DFT results

With SevenNet-0 (machine-learned potential), we obtain for orthorhombic NbTaO5 in Pmn21, orthorhombic (+3% biaxial strain parallel to (001)) a volume of 14.9 Å³ per atom.

With GGA-PBEsol, we obtain for a sheet of VSn3S8 (+1.5% biaxial strain in its plane) a mean distance to the nearest neighbour of 2.465 Å, a height between the outermost atoms of 2.953 Å, a shortest distance from Sn to its first shell of neighbours of 2.568 Å and a longest distance from Sn to its first shell of neighbours of 2.586 Å.

Calculations on trigonal ordered GaP0.5As0.5 in P3m1, trigonal ((0001)-plane biaxial strain: +2.4%, cell clamped out of plane) with GFN1-xTB (tight binding) yield an energy relative to the unstrained cell of 12.22 meV/atom and a mean in-plane stress, positive in tension of 3.308 GPa.

Calculations on cubic lead tetrabromide (PbBr4) in P-43m, cubic with GW (G₀W₀@PBE) yield a calculated smallest direct gap of 1.505 eV.

With GGA-PBE, we obtain for stannite copper manganese tin sulfide a density of states within about 0.2 eV of the Fermi level of 0.116 states/eV per atom, a spin polarisation near the Fermi level of 18.27 % and a largest spin moment on one atom of 4.115 μB. As measured, Cu2MnSnS4 (I-42m) has an ordered moment of 4.28 μB (single crystal, for Mn, 2 K, single-crystal neutron diffraction).

With GGA-PBEsol, we obtain for rhombohedral GaAlO3 in R-3, rhombohedral a volume of 9.1 Å³ per atom.

Calculations on monoclinic TaSi4C5 in Cm, monoclinic with GGA-PBE yield a density of states within about 0.2 eV of the Fermi level of 0.311 states/eV per atom.

With GGA-PBE, we obtain for orthorhombic Cr2MoSi6 in C222, orthorhombic (-2.4% biaxial strain parallel to (001)) an energy relative to the unstrained cell of 20.05 meV/atom and a mean in-plane stress, positive in tension of -11.17 GPa.

Calculations on tetragonal SnMgO2 in P4mm, tetragonal with DFT-LDA (remark: doubtful) yield a hole mass (harmonic mean over directions) of 2.620 m_e.

With MACE-MPA-0 (machine-learned potential), we obtain for rhombohedral ordered Mg0.2Zn0.8O in R3m, rhombohedral (+3% biaxial strain parallel to (0001)) a volume of 12.9 Å³ per atom.

With EAM (force field), we obtain for cubic PdMo3 in Pm-3m, cubic (lattice fixed to that of Mo3Ni) a longitudinal speed of sound in a polycrystal of 4.348 km/s, a transverse speed of sound in a polycrystal of 1.819 km/s and an elastic Debye temperature of 244.0 K.

Calculations on trigonal Zn2Cd4S3Se3 in P3m1, trigonal with GGA-PBE yield a lattice constant a of 4.168 Å, a lattice constant c of 20.63 Å, a density of 4.888 g/cm³, a mean distance to the nearest neighbour of 2.524 Å, a shortest distance from S to its first shell of neighbours of 2.356 Å and a longest distance from S to its first shell of neighbours of 2.571 Å.